r2SCAN meta-GGA gives MgSe (space group R3m) (+3% uniaxial strain along [1-100]) a mean strain normal to the load axis of -1.010 %. WC gives calcium magnesium selenide (Ca3MgSe4) (space group Pm-3m) a formation energy referenced to the Fm-3m phases of MgSe and CaSe of 36.57 meV atom⁻¹. r2SCAN meta-GGA predicts that Mg5Se2Te3 (space group I-4m2) (+0.8% strain applied along the [001] axis) (remark: without LO-TO splitting) has an ω_max(Γ) of 304 cm⁻¹. PBEsol+D3(BJ) gives Si2SeS3 (space group C2) a hole eff. mass (directional harmonic avg.) of 0.912 m_0 and a formation energy referenced to the I-42d phases of SiS2 and SiSe2 of 4.921 meV atom⁻¹. HSE06 hybrid DFT gives WPt2Cu (space group P4/mmm) (-1.5% biaxial strain in the (100) plane) a theoretical bandgap energy of 0.00 eV. GGA-PBEsol gives PdNi8 (space group I4/mmm) a magnetic moment of 0.62 μB per atom. GGA-PBEsol gives cesium potassium lithium antimonide (Cs3K2LiSb2) (space group R-3m) a CBM effective mass of 0.17 m_0. WC gives rocksalt magnesia (+1% strain applied along the [111] axis) a strain energy of 0.977 meV atom⁻¹ and a uniaxial tensile stress (negative in compression) of 3.321 GPa. AM05 predicts that ZrPtGe (space group F-43m) has a CBM effective mass of 1.10 m_0. SevenNet-0 (machine-learned potential) predicts that Ca2ThTeS3 (space group Amm2) has a bulk modulus B of 33 GPa. MS1 gives TiMo2TaSi4 (space group Pmm2) a density of states N(E) averaged over approximately EF ± 0.2 eV of 0.444 states/eV per atom. GGA-PBEsol gives KTlCu2BrCl3 (space group P1) a hole eff. mass (directional harmonic avg.) of 1.746 m_0, a shear modulus (VRH average) of 4.69 GPa, an E_VRH of 12.52 GPa, a highest zone-center phonon frequency of the computed cell of 386.0 cm⁻¹, a formation energy referenced to the I222 phases of KTlCu2Cl4 and KTlCu2Br4 of 2.291 meV atom⁻¹ and a Poisson's ratio (Voigt–Reuss–Hill average) of 0.334. HSE06 hybrid DFT predicts that indium aluminum antimonide (InAlSb2) (space group P-4m2) (remark: without LO-TO splitting) has an ω_max(Γ) of 326 cm⁻¹. MACE-MPA-0 (machine-learned potential) predicts that La2Rh3Au intermetallic (space group R-3m) has a formation energy of -0.70 eV atom⁻¹. GGA-PBEsol gives Hf2SnSiO8 (space group Cmm2) a transverse wave speed cT in a polycrystalline solid of 3.811 km s⁻¹ and a θD from the mean sound velocity of 566.1 K. GGA-PBEsol predicts that cadmium mercury zinc sulfide (Cd2HgZnS4) (space group Pmm2) has an average volume per atom of 23.3 Å3/atom. PET-OMat-S (machine-learned potential) gives tin monocarbide (space group P4_2/mnm) an average κL at 300 K of 102.8 W m⁻¹ K⁻¹, a basal-plane (⊥ c) lattice thermal conductivity at T = 300 K of 90.89 W m⁻¹ K⁻¹, a lattice thermal conductivity in the c direction at 300 K of 126.5 W m⁻¹ K⁻¹ and a directionally averaged lattice thermal conductivity at 300 K without isotope scattering of 132.7 W m⁻¹ K⁻¹. r2SCAN meta-GGA predicts that Na2BrCl (space group Cmmm) has an average volume per atom of 33.3 Å3/atom. optB86b-vdW predicts that Y4Sn2N (space group I4/mmm) has a formation energy of -1.12 eV atom⁻¹. GGA-PBEsol predicts that GdAsO4 (space group I41/amd) has a magnetic moment of 1.17 μB per atom. r2SCAN+D3(BJ) gives ReMo2S4SeTe (space group Cm) an average volume per atom of 19.5 Å3/atom. BEEF-vdW predicts that TiAgNiAl intermetallic (space group F-43m) has a density of states N(E) averaged over approximately EF ± 0.2 eV of 0.575 states/eV per atom, a mean Fermi speed of 3.088 10⁵ m/s, a shear modulus (VRH average) of 35.23 GPa, an E_VRH of 97.02 GPa, a c11 of 148.7 GPa and a c12 of 122.9 GPa. DFT-LDA gives CoGa2 intermetallic (space group P4/mmm) an average volume per atom of 14.2 Å3/atom. r2SCAN+SOC predicts that LuScAs2O8 (space group I-4m2) (+1.5% shear strain between [001] and [100]) has a strain energy of 0.674 meV atom⁻¹ and a σ_shear of 1.192 GPa. Experiment gives FePt3 (Pm-3m) a volume of 14.42 Å³/atom (diffraction). DFT-LDA gives FePt3 intermetallic (space group P4/mmm) an average volume per atom of 14.0 Å3/atom. GGA-PBEsol predicts that Sc2O2S (space group Immm) has a mean clamped-ion dielectric constant of 5.471 and a mean long-wavelength refractive index of 2.339. Experimentally, unstrained InGaZnO4 (R-3m) has a band gap of 3.5 eV (single crystal). HSE06 hybrid DFT predicts that InGaZnO4 (space group R3m) (+1.5% shear strain between [0001] and [11-20]) has a theoretical lowest direct bandgap of 2.953 eV. GGA-PBEsol predicts that PbZn3TeSSe2 (space group Cm) has a formation energy of -0.48 eV atom⁻¹. HSE06 hybrid DFT gives scandium silver zinc silicide (Sc3AgZn3Si2) (space group P-62m) a theoretical bandgap energy of 0.00 eV. r2SCAN meta-GGA gives barium strontium chloride (Ba2SrCl6) (space group P-62m) (applied [1-100]–[0001] shear of +1.5%) a theoretical lowest direct bandgap of 4.904 eV. DFT-LDA predicts that AgAl3As2Se2 (space group P-4m2) has a hole eff. mass (directional harmonic avg.) of 0.297 m_0, a shear modulus (VRH average) of 26.99 GPa, an E_VRH of 71.95 GPa, a c11 of 118.6 GPa and a c12 of 36.40 GPa. Measurements on GaAs (cubic, F-43m) find a density of 5.3 g/cm³ (single crystal). r2SCAN meta-GGA predicts that rock-salt GaAs (space group Fm-3m) has a volumetric mass density of 6.354 g/cm^3, a nearest-neighbor distance averaged over all atoms of 2.664 Å, a lattice parameter along the a axis of 5.327 Å and an average distance from the As site to its 6 nearest neighbors of 2.664 Å.